Crystal	Space group	Case	Theory	Result	expt.
cubic lead manganese tungstate	Fm$\bar{3}$m, No. 225	-	HSE06	highest spin magnetic moment among all atomic sites 4.547 μ_B	-
Ni4P2O9	Pnma	-	PBEsol+U	highest spin magnetic moment among all atomic sites 1.824 μ_B	-
rosiaite-type NiSb2O6	P-31m	-	r2SCAN	highest spin magnetic moment among all atomic sites 1.718 μ_B	NiSb2O6 (P42/mnm): ordered moment 1.6 μB (for Ni, 1.5 K, neutron powder diffraction)
trigonal Ce$_{2}$CN$_{2}$O$_{2}$	P$\bar{3}$m1, No. 164	-	r2SCAN	highest spin magnetic moment among all atomic sites 0.959 μ_B	-
monoclinic CsCrP$_{2}$S$_{7}$	C2, No. 5	-	LDA	highest spin magnetic moment among all atomic sites 2.909 μ_B	-
rhombohedral SnIrF$_{6}$	R$\bar{3}$, No. 148	at the lattice parameters of PbIrF$_{6}$	HSE06	highest spin magnetic moment among all atomic sites 0.445 μ_B	-
triclinic CuFeBr$_{2}$I$_{2}$	P1, No. 1	under biaxial strain of +1% in the (001) plane	r2SCAN+rVV10	highest spin magnetic moment among all atomic sites 3.716 μ_B; energy relative to the unstrained structure 0.290 meV/atom; average of the two in-plane principal stresses (tension taken as positive) 0.145 GPa	-
BaAg2IrF8	P2/m	+1.5% biaxial strain in the (100) plane	HSE06	highest spin magnetic moment among all atomic sites 0.805 μ_B	-